Simulation summary

| compound | space group | case | theory | remark | heat of formation [eV per atom] | lab value |
|---|---|---|---|---|---|---|
| tetragonal ordered AgBr0.25Cl0.25I0.5 | I4mm | free-standing 2D crystal, 1-layer slab | MACE-MPA-0+D3(BJ) (machine-learned potential) | - | -0.36 | - |
| In5GaTe4Se2 | - | free-standing 2D crystal | PBE+rVV10L | doubtful: it includes the strain energy of another functional's geometry | -0.29 | - |
| monoclinic Ti2TaGe3 | P2/c | - | BLYP | - | -0.09 | - |
| rhombohedral Y4Ti3SnO14 | R-3m | - | MACE-MPA-0 (machine-learned potential) | - | -3.29 | - |
| tetragonal ordered Cs0.25K0.75Cl0.5I0.5 | I4/mmm | - | r²SCAN | - | -1.98 | - |
| gamma-TeO2 | - | - | MACE-MPA-0 (machine-learned potential) | - | -1.22 | TeO2 (P41212): formation enthalpy -321.9 kJ/mol, or -1.112 eV/atom (selected average of published calorimetric and EMF values) |
| orthorhombic SiSe2 | Ibam | - | PET-MAD-S 1.6+D3(BJ) (machine-learned potential) | - | -0.50 | formation enthalpy -180 kJ/mol (298 K, thermochemical tables) |
| monoclinic In3Ga2AlP6 | C2 | - | GGA-PBEsol | - | -0.32 | - |
| monoclinic ordered Cd0.5Zn0.5Cl2 | C2/m | - | PBEsol+D3(BJ) | - | -1.30 | - |
| wurtzite ZnTe | P63mc | - | AM05 | - | -0.28 | ZnTe (zincblende, F-43m): formation enthalpy -119.2 kJ/mol, or -0.6177 eV/atom (298 K) |
| orthorhombic TiCrO4 | Cmmm | - | WC | doubtful: it includes the strain energy of another functional's geometry | -2.57 | - |
| Cd2ZnS2Se | Imm2 | - | MACE-MPA-0 (machine-learned potential) | - | -0.68 | - |
| Bi3SbTe6 | Cm | - | PBE+D3(BJ) | - | -0.20 | - |
| monoclinic HfSnS2Se2 | P2/m | free-standing 2D crystal, 1-layer slab | LDA | doubtful: it includes the strain energy of another functional's geometry | -0.87 | - |
| CsScW2O8 | P-3m1 | - | GGA-PBE | - | -2.56 | - |
| rhombohedral Sr2NF | R-3m | - | GGA-PBE | - | -1.83 | - |